First-principles data

* SiO2 [Fd-3m], at 1.5 GPa: BKS (force field) volume per atom 16.8 Å^3/atom; vs lab value: SiO2 (Fd-3m) at ambient pressure: volume = 15.04 Å³/atom (diffraction)
* Nb5TaN6 [P-6]: DFT (PBEsol) volume per atom 11.2 Å^3/atom
* MgBaS2 [R-3m]: PET-OMAD-S+D3(BJ) (machine-learned potential) Hill shear modulus 30.31 GPa, Young's modulus (Voigt–Reuss–Hill average) 78.22 GPa, C11 90.73 GPa, C12 44.71 GPa, C13 44.83 GPa, C33 111.5 GPa
* ZnMgCl4 [C2/m]: PBE+D3(BJ) (remark: without LO-TO splitting) highest Γ-point phonon frequency 325 cm-1
* AuCr2GaO4 [C2/m]: DFT (PBEsol) (remark: not the ground state; without LO-TO splitting) highest Γ-point phonon frequency 570 cm-1
* TiNa2O3 [Immm]: MACE-MPA-0 (machine-learned potential) formation energy -2.42 eV/atom; vs lab value: TiNa2O3 (phase not stated): formation enthalpy = -1591.2 kJ/mol, or -2.7486 eV/atom (298 K)
* W4SeTe7 [Pm], -3% biaxial strain in the (001) plane: DFT (LDA) (remark: doubtful: the average over energy may be far from the value at the Fermi level itself, and can even change the other way) density of states N(E) averaged over approximately EF ± 0.4 eV 0.270 states/eV per atom
* PbCoH3 [Cmcm], -1.2% biaxial strain in the (010) plane: r2SCAN+rVV10 density of states N(E) averaged over approximately EF ± 0.2 eV 0.423 states/eV per atom, total energy per atom referenced to zero strain 1.377 meV/atom, mean in-plane stress (negative in compression) -1.812 GPa
* Ti3HfO8 [Pm]: PW91 (remark: doubtful: it includes the strain energy of another functional's geometry) formation energy -3.22 eV/atom
* NbN [Fm-3m]: SCAN average band velocity magnitude at EF 9.147 10⁵ m/s
* Sc3InN4 [P-6m2]: PBE+D3(BJ)-ATM volume per atom 13.7 Å^3/atom
* AlGaN2 [Pmn2_1], -0.8% biaxial strain in the (001) plane: DFT (PBE) electron effective mass 0.25 m_e
* Sn2SbNbO6 [Amm2]: hybrid DFT (HSE06) calculated E_gap 1.92 eV
* Bi2ScAlO6 [P4/mmm]: DFT (r2SCAN) calculated direct gap Eg,dir 1.461 eV
* CuSnO2 [P4mm], +4.5% uniaxial strain along [001]: PBE+D3(BJ) density of states N(E) averaged over approximately EF ± 0.2 eV 0.428 states/eV per atom, average band velocity magnitude at EF 3.282 10⁵ m/s, uniaxial stress σ (positive in tension) 0.410 GPa
* IrCu [Cmmm]: MACE-MPA-0 (machine-learned potential) (remark: without LO-TO splitting) highest Γ-point phonon frequency 211 cm-1
* TiSF2 [P4/mmm]: DFT (PBEsol) C44 34.74 GPa, Poisson's ratio νH in the Hill approximation 0.277, aggregate compressional wave velocity VP 7.841 km/s, shear sound speed (polycrystalline) 4.353 km/s, elastic Debye temperature θD 557.8 K
* Cd2SSe [P63mc]: SevenNet-l3i5 (machine-learned potential) (remark: without LO-TO splitting) highest Γ-point phonon frequency 265 cm-1
* Mn [Fm-3m], started as Fmmm: DFT (PBEsol) total density of states (TDOS) at EF 1.451 states/eV per atom, average band velocity magnitude at EF 4.147 10⁵ m/s, total energy with respect to the face-centered cubic phase 0.00 meV/atom
* HfZn2SiO6 [R3]: GW (G₀W₀@PBE) calculated direct gap Eg,dir 5.504 eV
* Hg2PBr [R3m]: DFT (PBEsol) density 7.269 g/cm³, average nearest-neighbor distance ⟨dNN⟩ 2.556 Å, lattice parameter a 4.300 Å, cell parameter along the c axis 21.92 Å, average distance from the Br site to its 4 nearest neighbors 2.969 Å
* TiTaO4 [Cmmm]: hybrid DFT (HSE06) calculated E_gap 0.00 eV
* HfZr4CN4 [R3m]: MACE-MPA-0 (machine-learned potential) Hill shear modulus 148.4 GPa, Young's modulus (Voigt–Reuss–Hill average) 374.1 GPa, C11 452.0 GPa, C12 159.0 GPa, C13 172.3 GPa, C33 428.8 GPa
* La2CaS4 [I-42d]: DFT (r2SCAN) lattice parameter a 8.686 Å, cell parameter along the c axis 8.750 Å, density 4.489 g/cm³, average nearest-neighbor distance ⟨dNN⟩ 2.885 Å; vs lab value: La2CaS4 (phase not stated): density = 4.53 g/cm³ (cubic)
* ZrHfO4 [P-4m2], -2% biaxial strain in the (001) plane: DFT (PBE) volume per atom 11.0 Å^3/atom
* CdMg4S5 [R3m], on the lattice of Mg4CdSe5: PBE+D3(BJ) hole conductivity effective mass (directional harmonic mean) 0.655 m_e
* As2Sb2SeTe5 [R3m]: SevenNet-0+D3(BJ) (machine-learned potential) incompressibility 47 GPa
* SnRuBa2O6 [P4/mmm]: MACE-MPA-0 (machine-learned potential) C44 78.01 GPa
* HfSSe [P3m1]: vdW-DF volume per atom 25.8 Å^3/atom
* Mo2W2S5Te3 [Cm]: PBE+D3(BJ) volume per atom 20.8 Å^3/atom
* ilmenite-type SnCdO3: DFT (PBE) volume per atom 13.8 Å^3/atom
* vacancy-ordered double perovskite Cs2MoCl6 [Fm-3m]: DFT (PBE) density of states N(E) averaged over approximately EF ± 0.2 eV 0.764 states/eV per atom, spin polarization P close to the Fermi level 100 %, Hill shear modulus 3.64 GPa, Young's modulus (Voigt–Reuss–Hill average) 9.60 GPa, C11 11.85 GPa, C12 7.37 GPa